Task: estimate the r2SCAN meta-GGA result for PrFe2Si2 (I4/mmm, no. 139) (remark: 4f moments left out).
Answer: largest atomic moment 2.68 μB, magnetisation 0.71 T, size of the spin polarisation at Fermi level 6 % and lead of parallel spins over the best other order 18 meV per magnetic atom

Q: What does r²SCAN+rVV10 give for TaVO5 (Pnma, no. 62)?
A: The net magnetic moment is 0.00 μB/atom.

Q: What does r2SCAN meta-GGA give for UAsTe (P4/nmm, no. 129)?
A: The volume is 26.2 Å³/atom.
Experiment gives it a volume of 25.36 Å³/atom (diffraction).

Task: estimate the r²SCAN+rVV10 result for LiZn2InO4 (I-4, no. 82).
Answer: net magnetic moment 0.00 μB/atom

Task: estimate the RPBE against the same mixture result for Ba3Nb8O13 (I4/mmm, no. 139) (compare: mixture).
Answer: energy in RPBE above the mixture of its competing phases 33 meV per atom

Q: What does B3LYP-D3(BJ) give for HF with TFA additive at 210 °C, 10000 Pa (remark: the pressure is the additive's, beside 1,000 Pa of HF)?
A: The helper's saddle energy on oxide is 0.26 eV.

Task: estimate the HSE06+D3 result for CsNaO (P4/nmm).
Answer: theoretical least direct gap 3.95 eV, density 4.92 g/cm³ and energy above competing phases -1 meV/atom

Task: estimate the r²SCAN+rVV10 result for KNaThP2 (P-3m1, no. 164).
Answer: volume 27.6 Å³/atom

Task: estimate the VASP (PBEsol) result for zinc-doped GaSb with a dopant concentration of 10^18.83 cm⁻³, annealed at 400 °C after growth at 400 °C, an anion share of 0.6 and a hydrogen partial pressure of 10^−1 bar.
Answer: log10 of the holes per cm³ 18.96, acceptor level 0.0105 eV and supersaturation -0.623 eV

Q: What does VASP (PBEsol) give for magnesium-doped BP containing 40 mol% BAs, with a dopant concentration of 10^17.15 cm⁻³, after growth in 10^−3 bar of hydrogen at 900 °C and anion share 0 followed by annealing at 575 °C?
A: The log10 of the holes per cm³ is 16.77, the acceptor level is 0.136 eV, the log10 of the compensating charge per cm³ is 14.31 and the supersaturation is 2.87 eV.

Task: estimate the r²SCAN+D4 result for CdI (P21/m, no. 11).
Answer: formation energy -0.49 eV/atom

Q: What does r2SCAN meta-GGA give for La2Be2SiO7 (P21, no. 4)?
A: The net magnetic moment is 0.00 μB/atom.

Task: estimate the r2SCAN meta-GGA result for KPt2B2H (P4/mmm, no. 123).
Answer: net magnetic moment 0.00 μB/atom

Task: estimate the evGW0 from r²SCAN result for bridgmanite (MgSiO3) (Pnma).
Answer: least direct gap by evGW0 9.94 eV
In the lab, MgSiO3 (enstatite, Pbca) shows a band gap of 8.8 eV (300 K, normal-incidence specular reflectance).

Task: estimate the PBEsol ΔSCF, scaled to measurement result for CaSiN2 (P212121, no. 19).
Answer: estimated energy of Ce³⁺'s lowest 4f-5d absorption 2.55 eV

Task: estimate the r²SCAN+rVV10 result for Li4Sc5Po6Te4 (P-3m1).
Answer: volume 27.7 Å³/atom